First-principles data

Calculations on GaAl2As3 (P3m1) with r2SCAN+D3(BJ) yield a computed band gap Eg of 1.6 eV.
Calculations on TaNb6 (I4/mmm) with HISS yield a computed band gap Eg of 0.0 eV.
With HSE06, we obtain for ordered In0.2Ga0.2Al0.6Sb (R3m) (ordering with R3m symmetry, 14% of pairs unlike) a computed band gap Eg of 0.9 eV.
With vdW-DF-C09, we obtain for nickel digermanide (NiGe2) (C2/m) ([100] axis strained by +3%, remaining dimensions unchanged) a computed band gap Eg of 0.0 eV.
With PBEsol+SOC, we obtain for CrPd3 (I4/mmm) a computed band gap Eg of 0.0 eV.
With HSE12s, we obtain for Pd5SnAs2 (Immm) a computed band gap Eg of 0.0 eV.
Calculations on SrMnTeO6 (P312) with MS-PBEl yield a computed band gap Eg of 2.0 eV.
With HSE06, we obtain for LiTaS3 (Pnma) a computed band gap Eg of 1.3 eV.
Calculations on A15 triniobium aluminide (Pm-3n) (under 3 GPa pressure) with r2SCAN+SOC yield a computed band gap Eg of 0.0 eV. Measurements on Nb3Al (Pm-3n) at ambient pressure find a band gap of 0 eV (a metal, no gap).
Calculations on LaYAl2O6 (P4/mmm) with HSE06 yield a computed band gap Eg of 4.6 eV.
With AK13, we obtain for ordered Hg0.25Mg0.75Se0.5Te0.5 (R3m) a computed band gap Eg of 1.7 eV.
With r2SCANh, we obtain for SO2 (P1) a computed band gap Eg of 3.7 eV.
With HSE06, we obtain for dibarium trisilicate (Ba2Si3O8) (P21) (under biaxial strain of +1.5% in the (001) plane, other dimensions fixed) a computed band gap Eg of 6.2 eV.
With B3LYP, we obtain for C10H7P3 (P-1) a computed band gap Eg of 2.8 eV.
Calculations on CdSnAs2 (Ama2) (+0.75% biaxial strain in the (001) plane) with HSE06 yield a computed band gap Eg of 0.0 eV. When unstrained CdSnAs2 (I-42d) is measured, the band gap is 0.26 eV.
With HSE06, we obtain for MnFe5CoGe (P2/m) a computed band gap Eg of 0.0 eV.
Calculations on Mo2S2SeTe (P3m1) (-3% biaxial strain in the (0001) plane, other dimensions held) with HSE03 yield a computed band gap Eg of 0.9 eV.
With B3LYP, we obtain for Mg2Ta2O7 (C2/m) a computed band gap Eg of 5.7 eV.
Calculations on Cd2InTaO6 (R3) with GGA-PBEsol yield a computed band gap Eg of 2.1 eV.
Calculations on TiNbNiSi3 (Amm2) with HSE06 yield a computed band gap Eg of 0.0 eV.
Calculations on MgCdHgS3 (Imm2) with HSE06 yield a computed band gap Eg of 2.0 eV.
With HSE06, we obtain for orthorhombic-I ZrO2 (Pbca) (+4.5% shear strain between [010] and [001]) a computed band gap Eg of 5.4 eV. Measurements on unstrained ZrO2 (phase not stated) find a band gap of 5.6 eV.
Calculations on Fe5Pt4Mn (P4/mmm) with PBEsol+DMFT yield a computed band gap Eg of 0.0 eV.
With HSE06, we obtain for nickel(II) bromide (NiBr2) (Pa-3) (remark: not the ground state; doubtful) a computed band gap Eg of 0.0 eV. When NiBr2 (R-3m) is measured, the band gap is 3.5 eV (single crystal, 100 K, photoconductivity).
With LDA, we obtain for AgTlBr2Cl2 (Cm) a computed band gap Eg of 0.7 eV.
With HSE06, we obtain for Ag3Sn2 (C2/m) a computed band gap Eg of 0.0 eV.
With HSE12s, we obtain for K2Li2SrP2 (R-3m) (-2% biaxial strain in the (0001) plane) a computed band gap Eg of 0.0 eV.
Calculations on C10H8Br2F2N2Pd (P-1) (at 1 GPa) with HSEsol yield a computed band gap Eg of 3.6 eV.
With r2SCAN0, we obtain for stannite copper cadmium germanium selenide a computed band gap Eg of 1.7 eV. In experiments on it, the band gap is 1.2 eV (tetragonal stannite, single crystal, 300 K, optical absorption).
With LDA+U, we obtain for Mg4ZnCdO6 (C2) (+2% uniaxial strain along [010]) a computed band gap Eg of 2.2 eV.
Calculations on CrFe2Ni5 (I4/mmm) (-3% biaxial strain in the (001) plane) with PBEsol+SOC (remark: doubtful) yield a computed band gap Eg of 0.0 eV.
With GGA-PBEsol, we obtain for BeZnSe2 (Cm) a computed band gap Eg of 2.4 eV.